Simulation summary

Measurements on KH3Se2O6 (Pbcn) find a formation enthalpy of -1329.1 kJ/mol (polycrystal, 298.15 K, solution calorimetry).
Q: What does BEEF-vdW give for KH₃Se₂O₆ [Pbcn, no. 60]?
A: The formation energy is -1.01 eV/atom.

Experiment gives InAs (F-43m) a volume of 27.79 Å³/atom (diffraction).
Q: What does PET-OMat (a learned potential that was trained on PBE), at its own relaxed structure and not DFT's give for zinc blende InAs [F-43m, no. 216]?
A: The volume is 29.7 Å³/atom.

Q: What does PBEsol, at 300 K with vibrations, on the crystal relaxed again in that give for scheelite GdLiF₄?
A: The volume is 12.5 Å³/atom.

Experimentally, Al3Ti (I4/mmm) has a = 3.85, c = 8.59 Å (D0_22).
Q: What does HSE06 give for D022 Al₃Ti?
A: The lattice constant a is 3.817 Å and the lattice constant c is 8.597 Å.

Task: estimate the HSE06+D3 result for double perovskite WMgBa₂O₆ [Fm-3m, no. 225].
Answer: calculated least direct gap 4.51 eV

As measured, SnZnAs2 (I-42d) has a formation enthalpy of -58.6 kJ/mol, or -0.152 eV/atom.
Task: estimate the rVV10 result for chalcopyrite SnZnAs₂.
Answer: formation energy -0.17 eV/atom

In the lab, In2EuAs2 (P63/mmc) shows a band gap of 0.1 eV (doped, infrared interband onset).
Task: estimate the BLYP result for In₂EuAs₂ [P6₃/mmc, no. 194].
Answer: calculated band gap 0.00 eV

Task: estimate the r2SCAN+D3 result for IrZr [Pm-3m, no. 221].
Answer: formation energy -0.84 eV/atom

Q: What does HSE06+D3 give for Pb₂V₃O₁₈Se₅ [Pnma, no. 62]?
A: The calculated least direct gap is 3.90 eV.

Task: estimate the B3LYP result for L21 AlHfPd₂.
Answer: volume 16.9 Å³/atom

When GaLaO3 (Pnma) is measured, a = 5.486, b = 7.764, c = 5.514 Å (diffraction, on the paper's own axes).
Q: What does HSE06 give for orthorhombic GaLaO₃?
A: The lattice constant a is 5.509 Å, the lattice constant b is 7.783 Å and the lattice constant c is 5.504 Å.

When RbPb2Br5 (I4/mcm) is measured, the optical gap is 3.36 eV (tetragonal (NH4)Pb2Br5 type, powder, 300 K, diffuse reflectance UV-Vis).
Q: What does HLE17 give for RbPb2Br5 [I4/mcm] (on the r2SCAN+rVV10 structure)?
A: The calculated least direct gap is 3.81 eV.

Q: What does r2SCAN+rVV10 give for B1 SrTe?
A: The formation energy is -2.04 eV/atom.

In experiments on AlI3 (P21/c), the volume is 41.17 Å³/atom (diffraction).
Task: estimate the MACE-MPA-0 (a learned potential that was trained on PBE), at its own relaxed structure and not DFT's result for AlI₃ [P2₁/c, no. 14].
Answer: volume 48.4 Å³/atom

As measured, PbCuAsS3 (Pmn21) has a band gap of 1.33 eV (295 K).
Task: estimate the r2SCAN0 result for PbCuAsS3 [Pmn21].
Answer: calculated least direct gap 2.61 eV

When Gd (P63/mmc) is measured, the volume is 33.10 Å³/atom (diffraction).
Q: What does optB88-vdW give for α-Gd?
A: The volume is 31.9 Å³/atom.